Simulation summary

Q: What does r2SCAN meta-GGA give for orthorhombic LaAuZn (space group Pnma, No. 62) (keeping the CaAuZn lattice)?
A: The mean density of states in a window of roughly ±0.4 eV centred on E<sub>F</sub> is 0.614 states/eV per atom.

Task: estimate the DFT-LDA result for HfCoSi (space group Pnma) (+2.4% biaxial strain in the (001) plane).
Answer: mean density of states in a window of roughly ±0.4 eV centred on E<sub>F</sub> 0.698 states/eV per atom

Q: What does r2SCAN meta-GGA give for tetragonal Fe<sub>3</sub>Ir<sub>4</sub>Si (space group I4/mmm, No. 139)?
A: The mean density of states in a window of roughly ±0.4 eV centred on E<sub>F</sub> is 0.403 states/eV per atom and the largest atomic spin magnetic moment is 3.363 μ_B.

Q: What does DFT (PBEsol) give for cubic Ti<sub>4</sub>Nb<sub>4</sub>W<sub>4</sub>CoCu<sub>3</sub> (space group P-43m, No. 215)?
A: The mean density of states in a window of roughly ±0.4 eV centred on E<sub>F</sub> is 0.871 states/eV per atom, the spin polarisation near the Fermi level is -2.43 % and the largest atomic spin magnetic moment is 0.709 μ_B.

Q: What does BEEF-vdW give for tetragonal ZnV<sub>2</sub>O<sub>4</sub> (space group I4<sub>1</sub>/amd, No. 141) (at a pressure of 4 GPa)?
A: The mean density of states in a window of roughly ±0.4 eV centred on E<sub>F</sub> is 0.575 states/eV per atom and the largest atomic spin magnetic moment is 1.601 μ_B.
Experiment gives ZnV2O4 (I41/amd) at ambient pressure an ordered moment of 0.65 μB (for V, 1.8 K, neutron powder diffraction).

Q: What does LDA+SOC give for tetragonal Cr<sub>4</sub>MgGa (space group P4/nmm, No. 129) (remark: not the ground state)?
A: The mean density of states in a window of roughly ±0.4 eV centred on E<sub>F</sub> is 1.056 states/eV per atom and the largest atomic spin magnetic moment is 0.004 μ_B.

Q: What does DFT-LDA give for Nb5Ir7 (space group Pmm2) (+3.6% biaxial strain in the (001) plane)?
A: The mean density of states in a window of roughly ±0.4 eV centred on E<sub>F</sub> is 0.807 states/eV per atom.

Q: What does DFT-LDA give for RuCoNiAl3 (space group P3m1)?
A: The mean density of states in a window of roughly ±0.4 eV centred on E<sub>F</sub> is 0.442 states/eV per atom.

Q: What does DFT-LDA give for Si7C6Ge (space group R3m)?
A: The mean density of states in a window of roughly ±0.4 eV centred on E<sub>F</sub> is 0.140 states/eV per atom.

Q: What does OFR2 give for cubic La<sub>2</sub>SbSe (space group Fd-3m, No. 227) (remark: doubtful: differences from other cells or methods may come from unequal k-meshes, smearings or other settings)?
A: The mean density of states in a window of roughly ±0.4 eV centred on E<sub>F</sub> is 0.470 states/eV per atom.

Task: estimate the r2SCAN+D3(BJ) result for SnPt3Te8 (space group P-3m1) (+1% biaxial strain in the (0001) plane).
Answer: mean density of states in a window of roughly ±0.4 eV centred on E<sub>F</sub> 0.356 states/eV per atom, ΔE vs. the undeformed cell 2.380 meV/atom and mean in-plane stress σ<sub>∥</sub> (positive = tensile) 1.435 GPa

Q: What does vdW-DF2 give for trigonal TiMo<sub>3</sub>Se<sub>2</sub>Te<sub>6</sub> (space group P3m1, No. 156)?
A: The mean density of states in a window of roughly ±0.4 eV centred on E<sub>F</sub> is 0.345 states/eV per atom.

Task: estimate the BLYP result for Ru12Al2Ga (space group I4/m).
Answer: mean density of states in a window of roughly ±0.4 eV centred on E<sub>F</sub> 1.189 states/eV per atom

Task: estimate the WC result for hexagonal NbSi (space group P6<sub>3</sub>/mmc, No. 194).
Answer: mean density of states in a window of roughly ±0.4 eV centred on E<sub>F</sub> 0.607 states/eV per atom

Q: What does DFT-LDA give for trigonal HfVSn<sub>2</sub>S<sub>8</sub> (space group P3m1, No. 156)?
A: The mean density of states in a window of roughly ±0.4 eV centred on E<sub>F</sub> is 0.257 states/eV per atom, the spin polarisation near the Fermi level is 70.99 % and the largest atomic spin magnetic moment is 1.094 μ_B.

Task: estimate the DFT-LDA result for L12 VPd<sub>3</sub> (parallel spins).
Answer: mean density of states in a window of roughly ±0.4 eV centred on E<sub>F</sub> 1.009 states/eV per atom, spin polarisation near the Fermi level 73.89 % and largest atomic spin magnetic moment 1.194 μ_B

Q: What does vdW-DF-cx give for Ca3RuFe2O9 (space group P4/mmm)?
A: The mean density of states in a window of roughly ±0.4 eV centred on E<sub>F</sub> is 0.402 states/eV per atom, the spin polarisation near the Fermi level is -18.14 % and the largest atomic spin magnetic moment is 2.728 μ_B.

Q: What does rVV10 give for trigonal VMo<sub>3</sub>S<sub>7</sub>Se (space group P3m1, No. 156) (keeping the VSn<sub>3</sub>S<sub>7</sub>Se lattice)?
A: The mean density of states in a window of roughly ±0.4 eV centred on E<sub>F</sub> is 1.086 states/eV per atom, the spin polarisation near the Fermi level is 20.51 % and the largest atomic spin magnetic moment is 1.212 μ_B.

Task: estimate the OFR2 result for monoclinic TaNi<sub>3</sub>.
Answer: mean density of states in a window of roughly ±0.4 eV centred on E<sub>F</sub> 0.519 states/eV per atom

Q: What does MS0 give for cubic Sc<sub>3</sub>As<sub>4</sub> (space group I-43d, No. 220)?
A: The mean density of states in a window of roughly ±0.4 eV centred on E<sub>F</sub> is 0.592 states/eV per atom.

Task: estimate the r2SCAN+rVV10 result for trigonal TaTi<sub>4</sub>S<sub>6</sub>Se<sub>4</sub> (space group P3m1, No. 156) (keeping the TaSn<sub>4</sub>S<sub>6</sub>Se<sub>4</sub> lattice).
Answer: mean density of states in a window of roughly ±0.4 eV centred on E<sub>F</sub> 0.516 states/eV per atom

Q: What does DFT (PBEsol) give for rhombohedral Ta<sub>2</sub>Co<sub>3</sub>NiSi<sub>6</sub> (space group R3m, No. 160) (at a pressure of 9 GPa)?
A: The mean density of states in a window of roughly ±0.4 eV centred on E<sub>F</sub> is 0.353 states/eV per atom.

Task: estimate the DFT (PBEsol) result for La4Bi3Te (space group Pmmm).
Answer: mean density of states in a window of roughly ±0.4 eV centred on E<sub>F</sub> 0.366 states/eV per atom and energy difference ΔE with respect to the I4/mmm ordered configuration 2.609 meV/atom

Task: estimate the HSE06 hybrid DFT result for trigonal Co<sub>6</sub>NiGe<sub>4</sub> (space group P3m1, No. 156).
Answer: mean density of states in a window of roughly ±0.4 eV centred on E<sub>F</sub> 0.284 states/eV per atom, spin polarisation near the Fermi level -15.89 % and largest atomic spin magnetic moment 1.922 μ_B

Q: What does optPBE-vdW give for OsP6O12 (space group R-3)?
A: The mean density of states in a window of roughly ±0.4 eV centred on E<sub>F</sub> is 0.292 states/eV per atom, the spin polarisation near the Fermi level is 38.39 % and the largest atomic spin magnetic moment is 1.375 μ_B.

Task: estimate the WC result for hexagonal Cr<sub>2</sub>MoVN<sub>4</sub> (space group P-6m2, No. 187) (P-6m2 atomic arrangement with 18% mixed pairs).
Answer: mean density of states in a window of roughly ±0.4 eV centred on E<sub>F</sub> 0.531 states/eV per atom

Q: What does MVS give for tetragonal RuMn (space group P4/mmm, No. 123)?
A: The mean density of states in a window of roughly ±0.4 eV centred on E<sub>F</sub> is 1.209 states/eV per atom and the largest atomic spin magnetic moment is 3.131 μ_B.

Q: What does r2SCAN meta-GGA give for rhombohedral Pd<sub>3</sub>Ni<sub>3</sub>Ag<sub>2</sub>AuSn<sub>6</sub> (space group R3, No. 146) ((10-10)-plane biaxial strain: +1%)?
A: The mean density of states in a window of roughly ±0.4 eV centred on E<sub>F</sub> is 0.337 states/eV per atom, the ΔE vs. the undeformed cell is 1.923 meV/atom and the mean in-plane stress σ<sub>∥</sub> (positive = tensile) is 1.687 GPa.

Task: estimate the DFT (PBEsol) result for orthorhombic CaCoIn (space group Pnma, No. 62).
Answer: mean density of states in a window of roughly ±0.4 eV centred on E<sub>F</sub> 1.006 states/eV per atom, polycrystalline shear modulus in the Voigt-Reuss-Hill approximation 27.28 GPa, E<sub>Hill</sub> 72.37 GPa, polycrystalline Poisson's ratio ν (Hill average) 0.326, polycrystalline longitudinal sound velocity 4.236 km/s and transverse elastic wave velocity in the polycrystal 2.150 km/s

Q: What does DFT (PBEsol) give for tetragonal MnPd (space group P4/mmm, No. 123) (-0.75% [001] uniaxial strain)?
A: The mean density of states in a window of roughly ±0.4 eV centred on E<sub>F</sub> is 0.503 states/eV per atom, the largest atomic spin magnetic moment is 3.666 μ_B, the ΔE vs. the undeformed cell is 0.247 meV/atom and the tension-positive uniaxial stress is -0.820 GPa.
Experiment gives unstrained MnPd (CuAuI type, P4/mmm) an ordered moment of 4.4 μB (for Mn, 298 K, neutron diffraction).

Q: What does HSE06 hybrid DFT give for monoclinic Nb<sub>4</sub>Co<sub>3</sub>Ni<sub>3</sub>Cu<sub>2</sub> (space group Pm, No. 6) (keeping the Nb<sub>4</sub>Co<sub>3</sub>Ni<sub>3</sub>Al<sub>2</sub> lattice) (remark: doubtful: the cells may differ in a second way, such as a distortion that only some of them made, so their differences needn't come from the stated change)?
A: The mean density of states in a window of roughly ±0.4 eV centred on E<sub>F</sub> is 0.772 states/eV per atom.

Task: estimate the DFT-LDA result for Y9Al3SO2 (space group P-3m1) (+1.5% uniaxial strain along [0001]).
Answer: mean density of states in a window of roughly ±0.4 eV centred on E<sub>F</sub> 0.625 states/eV per atom